Tl2Te3 (C2/c): theory against experiment

Formation energy: calculated: r2SCAN+rVV10 -0.224 eV/atom; HSEsol -0.196 eV/atom; DFT (r2SCAN) -0.234 eV/atom; vdW-DF-cx -0.172 eV/atom; hybrid DFT (HSE06) -0.222 eV/atom | expt.: -90.2 kJ/mol, or -0.187 eV per atom (formation enthalpy, at 298 K, by electromotive force measurements)
Lattice thermal conductivity at 300 K: calculated: Slack's formula on r2SCAN's elastic constants 0.4 W/(m K) | expt.: 0.5 W/(m K) (thermal conductivity, polycrystal, lattice part, hot-pressed, approximate)
Band gap: calculated: DD-r2SCANH with spin-orbit coupling 0.69 eV; an optimally tuned hybrid with spin-orbit coupling 0.80 eV; DFT (PBEsol) 0.19 eV; GW (G0W0@HSE06) 1.19 eV; DD-RSH-CAM with spin-orbit coupling 0.79 eV; hybrid DFT (HSE06) 1.10 eV; GLLB-SC 1.34 eV; r2SCAN+rVV10 0.70 eV; HSEsol 0.79 eV; vdW-DF-cx 0.25 eV; SG4 0.59 eV; DFT (r2SCAN) 0.88 eV | expt.: 0.7 eV (single crystal, conductivity and Hall effect); 0.68 eV